DFT results

rhombohedral Sc2InAlO6 [R3, No. 146], +2% biaxial strain parallel to (0001), zero out-of-plane strain; DFT (PBE); electron effective mass: 0.44 mₑ
rhombohedral BiRuFe2O6 [R3, No. 146]; LAK (remark: doubtful: it includes the strain energy of another functional's geometry); ΔE_f: -1.46 eV atom⁻¹
cubic LiRuIn2 [Fm-3m, No. 225]; PET-MAD-S 1.6 (machine-learned potential); bulk modulus K: 103 GPa
orthorhombic Pd2Au2In3Sn [Amm2, No. 38], -1.2% strain applied along the [001] axis; DFT (PBEsol) (remark: doubtful); strain energy E_s: 0.735 meV atom⁻¹
monoclinic CuGaBr4 [C2/m, No. 12], +1% strain applied along the [010] axis; PBE+D3(BJ) (remark: doubtful); length of lattice vector a: 12.42 Å; avg. transverse strain ε_T: -0.383 %
trigonal PdNiSn2 [P-3m1, No. 164]; PBE+rVV10L; DOS within ~0.2 eV of E_F: 0.528 states/eV per atom; mean carrier speed at the Fermi energy: 7.074 10⁵ m/s
cupric oxide (CuO), atomically thin sheet; DFT (r2SCAN); DOS within ~0.2 eV of E_F: 0.419 states/eV per atom
monoclinic In5Al3P7As [Cm, No. 8]; PBE0@PBE; calculated E_gap: 2.64 eV
rhombohedral Ge2Sc2Te5 [R3m, No. 160], under 1.5 GPa pressure; rev-vdW-DF2; change in cell volume: -4.212 %
rhombohedral bismuth [R-3m, No. 166], under 6 GPa pressure; DFT-LDA; calculated E_gap: 0.00 eV; vs measured: Bi (R-3m) at ambient pressure: smallest direct gap = 0.01 eV (semimetal, gap at L point, approximate)
NbP [P63/mmc], started as wurtzite; DFT-LDA; DOS within ~0.2 eV of E_F: 0.498 states/eV per atom; relative energy E_rel (reference: I41md structure): 520.3 meV atom⁻¹
orthorhombic Hg2Cd2SeSTe2 [Pmm2, No. 25], ε_biax = -1% in the (001) plane; PET-OMat-S+D3(BJ) (machine-learned potential); strain energy E_s: 0.750 meV atom⁻¹; avg. in-plane stress (+ = tension): -0.383 GPa
orthorhombic Pb5S2Se3 [Immm, No. 71], under 0.5 GPa pressure; DFT (r2SCAN); calculated direct band gap: 0.490 eV
B20 CoSi [P213], +2.4% biaxial strain in the (111) plane, other dimensions held; PET-OMat-S+D3(BJ) (machine-learned potential) (remark: without LO-TO splitting); highest phonon wavenumber at q = 0 (without LO–TO splitting): 427 cm⁻¹; vs measured: unstrained CoSi (P213): highest zone-centre phonon = 420 cm⁻¹ (single crystal, infrared reflectivity)
tetragonal HfZrNbGeO8 [I-4, No. 82]; MACE-MPA-0 (machine-learned potential) (remark: without LO-TO splitting); highest phonon wavenumber at q = 0 (without LO–TO splitting): 667 cm⁻¹
tetragonal CoRh4Al5 [P4/m, No. 83], under 5 GPa pressure; DFT (PBEsol); length of lattice vector a: 6.529 Å; length of lattice vector c: 2.930 Å; mass density: 8.050 g cm⁻³; mean nearest-neighbor separation: 2.503 Å; minimum distance from Co to its nearest neighbors: 2.473 Å; first-shell Co bond distance (max.): 2.473 Å
hexagonal InScSe3 [P6_3/mmc, No. 194]; DFT (PBEsol); ΔE_f: -0.94 eV atom⁻¹
Ga2Al3As5 [I-4m2], -1.6% biaxial strain in the (001) plane; r2SCAN+D3(BJ); volume per atom: 22.1 Å³ per atom
tetragonal La2FeGaO6 [P4/mmm, No. 123]; MACE-MPA-0 (machine-learned potential); frequency of the lowest Γ-point optical mode (negative values denote imaginary frequencies): -56.77 cm⁻¹
orthorhombic SnSiO4 [Cmmm, No. 65]; GW (G0W0 from PBE); calculated E_gap: 3.69 eV
monoclinic WTiNb2O8 [Pm, No. 6], -0.5% strain applied along the [001] axis; DFT (PBEsol); length of lattice vector a: 4.852 Å; unit-cell parameter b: 2.869 Å; length of lattice vector c: 9.642 Å; mass density: 6.751 g cm⁻³; mean nearest-neighbor separation: 1.979 Å; minimum distance from W to its nearest neighbors: 1.951 Å
orthorhombic Ga3AlAs4 [Amm2, No. 38]; RPBE+D3; m_h* (harmonic average over directions): 0.107 mₑ
orthorhombic lithium scandate (LiScO2) [Pnma, No. 62]; DFT (PBEsol); volume per atom: 11.5 Å³ per atom
orthorhombic PbSnSTe [Pmm2, No. 25], ε_biax = -1.5% in the (001) plane; mBJ; calculated E_gap: 0.00 eV
PdNiSi2 [Pmn21], -3% uniaxial strain along [010]; DFT (PBE); volume per atom: 13.6 Å³ per atom
tetragonal Mn2PtNi [P4/mmm, No. 123]; DFT (PBE) (remark: not the ground state); magnetization M: 2.03 Bohr magnetons per atom
trigonal MnRu2Co [P3m1, No. 156]; DFT (PBE); magnetization M: 0.13 Bohr magnetons per atom
orthorhombic Li2Sn2O5 [Ccc2, No. 37], +0.5% strain applied along the [010] axis; PBE+D3(BJ); m_h* (harmonic average over directions): 3.296 mₑ
tetragonal ScTaFe3Pt3 [P-4m2, No. 115], ε_biax = +1% in the (001) plane; DFT (PBE); ε_⊥ (normal to the (001) plane): -1.120 %
tetragonal Rb2CsScF6 [I4/m, No. 87]; DFT (PBEsol) (remark: doubtful); m_h* (harmonic average over directions): 3.542 mₑ
rhombohedral Ge2Si3C3Sn2 [R3m, No. 160]; rev-vdW-DF2; length of lattice vector a: 3.288 Å; length of lattice vector c: 53.62 Å; mass density: 4.991 g cm⁻³; mean nearest-neighbor separation: 2.089 Å
hexagonal WMo2ReS8 [P-6m2, No. 187], ε_biax = -1.2% in the (0001) plane; GFN1-xTB (tight binding) (remark: doubtful: it relaxed to a cell whose proportions differ from the given one's by over 8%); volume per atom: 17.1 Å³ per atom